First-principles data

According to PBE+D3, Li2ZnGeO4 (lithium zinc germanate) (C2/m, no. 12) (remark: doubtful: it includes the strain energy of another functional's geometry) has an enthalpy of formation of -1.8 eV/atom.
According to LDA, As7S12Sb (Pm, no. 6) (remark: doubtful: it includes the strain energy of another functional's geometry) has an enthalpy of formation of -0.2 eV/atom.
According to LDA, Bi2O2Se (bismuth oxyselenide) (I4/mmm, no. 139) has an enthalpy of formation of -1.2 eV/atom. In experiments on it, the formation enthalpy is -438 kJ/mol (give or take 0.035, at 298 K, from decomposition pressures).
At the LDA level, a sheet of CuSnO2 (P4mm) (1 layer) (remark: doubtful: it includes the strain energy of another functional's geometry) shows an enthalpy of formation of -0.9 eV/atom.
According to GGA-PBEsol, a sheet of Zr4Se4Te3S has an enthalpy of formation of -1.2 eV/atom.
According to r2SCAN+D4, Cd9HgS12Zn2 (Cm, no. 8) (remark: doubtful: it includes the strain energy of another functional's geometry) has an enthalpy of formation of -0.8 eV/atom.
According to rev-vdW-DF2, a sheet of GeSb2Te4 (R3m) (1 layer) has an enthalpy of formation of -0.1 eV/atom.
At the SevenNet-0 (machine-learned potential) level, HfNTi (Cmmm, no. 65) shows an enthalpy of formation of -1.3 eV/atom.
At the LDA level, As2Co2Th (P4/nmm, no. 129) (remark: doubtful: it includes the strain energy of another functional's geometry) shows an enthalpy of formation of -0.9 eV/atom.
According to PW91, La2Pt4Ga3Al3 (P6/mmm) (remark: doubtful: it includes the strain energy of another functional's geometry) has an enthalpy of formation of -0.9 eV/atom.
At the GGA-PBEsol level, Be3O4Zn (Amm2, no. 38) shows an enthalpy of formation of -2.4 eV/atom.
At the GGA-PBEsol level, Cd2P3I (C2/c) shows an enthalpy of formation of -0.3 eV/atom.
At the LDA level, PbSSnTe (R3m, no. 160) shows an enthalpy of formation of -0.4 eV/atom.
At the SevenNet-l3i5 (machine-learned potential) level, F3H6LaY2 (R-3m, no. 166) shows an enthalpy of formation of -1.7 eV/atom.
At the GGA-PBE level, Co5Fe7Pt2 (Cmmm, no. 65) shows an enthalpy of formation of 0.0 eV/atom.
According to GGA-PBEsol, ordered K0.5Li0.5NbO3 (R3, no. 146) has an enthalpy of formation of -2.6 eV/atom.
At the MACE-MPA-0+D3(BJ) (machine-learned potential) level, Hg2SO4 (P2/c) shows an enthalpy of formation of -1.2 eV/atom. When it is measured, the formation enthalpy is -743.1 kJ/mol (monoclinic, 298 K).
At the GGA-PBE level, RbW2O6 (Fd-3m) (remark: doubtful: it includes the strain energy of another functional's geometry) shows an enthalpy of formation of -2.1 eV/atom.
According to r²SCAN, β-silicon nitride (remark: doubtful: it includes the strain energy of another functional's geometry) has an enthalpy of formation of -1.3 eV/atom. Experiment gives Si3N4 (P63/m) a formation enthalpy of -828 kJ/mol (powder, 298.15 K, fluorine combustion calorimetry).
According to LDA, a sheet of NbWS4 (Cm) (1 layer) (remark: doubtful: it includes the strain energy of another functional's geometry) has an enthalpy of formation of -1.1 eV/atom.
At the AM05 level, ordered Ba0.5Sr0.5TiO3 (Amm2, no. 38) shows an enthalpy of formation of -3.3 eV/atom.
According to GGA-PBE, rutile-type zirconium dioxide (remark: doubtful: it includes the strain energy of another functional's geometry) has an enthalpy of formation of -3.4 eV/atom. Experiment gives ZrO2 (baddeleyite, P21/c) a formation enthalpy of -258.2 kcal/mol.
According to GGA-PBE, In3AlGa2Zn3O12 (Cm) has an enthalpy of formation of -1.8 eV/atom.
At the GGA-PBEsol level, ordered Hf0.25Zr0.5Ti1.25N (Amm2, no. 38) shows an enthalpy of formation of -1.4 eV/atom.